Simulation summary

## tetragonal NiPtIrFe₃ (P4mm)
SevenNet-l3i5 (machine-learned potential) results
remark: not the ground state; without LO-TO splitting
highest Γ-point phonon frequency: 355 cm⁻¹

## rhombohedral Y₂Lu₄O₉ (R3)
MACE-MPA-0 (machine-learned potential) results
remark: without LO-TO splitting
highest Γ-point phonon frequency: 566 cm⁻¹

## tetragonal AgBaTeF (P4/nmm)
DFT (PBEsol) results
remark: without LO-TO splitting
highest Γ-point phonon frequency: 238 cm⁻¹

## MgCoO2 (P3m1)
vdW-DF-cx results
remark: not the ground state; without LO-TO splitting
highest Γ-point phonon frequency: 563 cm⁻¹

## rock-salt TiN (Fm-3m), -0.75% biaxial strain in the (001) plane
DFT (PBEsol) results
remark: without LO-TO splitting
highest Γ-point phonon frequency: 560 cm⁻¹

## AsSbI₆, freestanding sheet
DFT (PBE) results
remark: without LO-TO splitting
highest Γ-point phonon frequency: 187 cm⁻¹

## cubic Y₄PSe₃ (Pm3̄m)
PET-MAD-S 1.6 (machine-learned potential) results
remark: without LO-TO splitting
highest Γ-point phonon frequency: 238 cm⁻¹

## hexagonal calcium telluride (P6₃/mmc)
DFT (PBEsol) results
remark: without LO-TO splitting
highest Γ-point phonon frequency: 179 cm⁻¹

## trigonal ordered CdS₀.₇₅Te₀.₂₅ (P3m1), -3.6% equibiaxial strain in (0001), other strain components zero
DFT (PBEsol) results
remark: without LO-TO splitting
highest Γ-point phonon frequency: 321 cm⁻¹

## niobium diselenide, freestanding sheet, -1.2% in-plane biaxial strain
DFT (PBE) results
remark: without LO-TO splitting
highest Γ-point phonon frequency: 294 cm⁻¹

## NaMgHI2 (P2/m)
SevenNet-0+D3(BJ) (machine-learned potential) results
remark: without LO-TO splitting
highest Γ-point phonon frequency: 1760 cm⁻¹

## zinc telluride, -1% (001) biaxial strain
DFT (PBE) results
remark: without LO-TO splitting
highest Γ-point phonon frequency: 176 cm⁻¹
lab value: unstrained ZnTe (zinc blende, F-43m): highest zone-centre phonon 177 cm⁻¹ (single crystal, 300 K, off-resonance Raman)

## hexagonal SnPt
PW91 results
remark: without LO-TO splitting
highest Γ-point phonon frequency: 181 cm⁻¹

## monoclinic Ag₅In₃O₄ (C2/m)
MACE-MPA-0 (machine-learned potential) results
remark: without LO-TO splitting
highest Γ-point phonon frequency: 445 cm⁻¹

## trigonal ordered Cs₀.₅Li₀.₅I (P3̄m1)
DFT (PBEsol) results
remark: without LO-TO splitting
highest Γ-point phonon frequency: 238 cm⁻¹

## tetragonal ordered Hf₀.₇₅Ti₀.₂₅O₂ (I4̄2m)
DFT (PBE) results
remark: without LO-TO splitting
highest Γ-point phonon frequency: 727 cm⁻¹

## tetragonal TaHf₂ScO₈ (I4̄), +1% (001) biaxial strain
DFT (PBEsol) results
remark: without LO-TO splitting
highest Γ-point phonon frequency: 783 cm⁻¹

## tetragonal AuTi₃La₂Si₄ (P4̄m2)
SevenNet-0 (machine-learned potential) results
remark: without LO-TO splitting
highest Γ-point phonon frequency: 354 cm⁻¹

## trigonal PdK₂C₂ (P3̄m1), -1.5% (101̄0) biaxial strain
DFT (PBEsol) results
remark: without LO-TO splitting
highest Γ-point phonon frequency: 1872 cm⁻¹
lab value: unstrained PdK2C2 (P-3m1): highest zone-centre phonon 1850 cm⁻¹ (powder, Raman)

## GaAlB2N4 (R3m)
PET-OMAD-S (machine-learned potential) results
remark: without LO-TO splitting
highest Γ-point phonon frequency: 1151 cm⁻¹

## orthorhombic Al₂Ga₂SbAs₃ (Amm2)
GFN1-xTB (tight binding) results
remark: without LO-TO splitting
highest Γ-point phonon frequency: 350 cm⁻¹

## orthorhombic niobium pentoxide (Pmmn), under uniaxial strain of +1% in the [001] direction
CHGNet 0.3.0 (machine-learned potential) results
remark: without LO-TO splitting
highest Γ-point phonon frequency: 868 cm⁻¹
lab value: unstrained Nb2O5 (H, P2/m): highest zone-centre phonon 995 cm⁻¹ (298 K)

## cubic TaBaSbO₆ (F4̄3m)
DFT (PBEsol) results
remark: without LO-TO splitting
highest Γ-point phonon frequency: 884 cm⁻¹

## rhombohedral ZnHgSTe (R3m)
Stillinger-Weber (force field) results
remark: without LO-TO splitting
highest Γ-point phonon frequency: 400 cm⁻¹

## monoclinic KO3Cl (P21/m), +2.25% shear strain between [100] and [010]
r2SCAN+D4 results
remark: without LO-TO splitting
highest Γ-point phonon frequency: 992 cm⁻¹
lab value: unstrained KO3Cl (P21/m): highest zone-centre phonon 982 cm⁻¹ (Raman)

## hexagonal AlBaGe (P6̄m2)
DFT (PBEsol) results
remark: without LO-TO splitting
highest Γ-point phonon frequency: 340 cm⁻¹

## B1 magnesium sulfide, at 10 gigapascals
DFT (PBE) results
remark: without LO-TO splitting
highest Γ-point phonon frequency: 301 cm⁻¹
lab value: MgS (Fm-3m) at ambient pressure: highest zone-centre phonon 240 cm⁻¹ (infrared spectroscopy)

## hexagonal silicon carbide (P6̄m2), +2.4% (0001) biaxial strain
DFT-LDA results
remark: without LO-TO splitting
highest Γ-point phonon frequency: 942 cm⁻¹
lab value: unstrained SiC (3C (zinc blende), F-43m): highest zone-centre phonon 797.5 cm⁻¹ (292 K, FTIR reflectance)

## boron nitride, freestanding sheet, +0.75% in-plane biaxial strain
Tersoff (force field) results
remark: without LO-TO splitting
highest Γ-point phonon frequency: 1619 cm⁻¹

## VS2, sheet, on the lattice of TaS2
PET-OMat-S (machine-learned potential) results
remark: without LO-TO splitting
highest Γ-point phonon frequency: 355 cm⁻¹

## monoclinic ordered Sn₀.₂₅Si₀.₇₅ (P2₁/m)
GFN1-xTB (tight binding) results
remark: without LO-TO splitting
highest Γ-point phonon frequency: 479 cm⁻¹

## Li2O (Fm-3m), +3.6% biaxial strain in the (001) plane, other dimensions held
DFT (PBEsol) results
remark: without LO-TO splitting
highest Γ-point phonon frequency: 534 cm⁻¹
lab value: unstrained Li2O (antifluorite, Fm-3m): highest zone-centre phonon 520 cm⁻¹ (powder, Raman spectroscopy)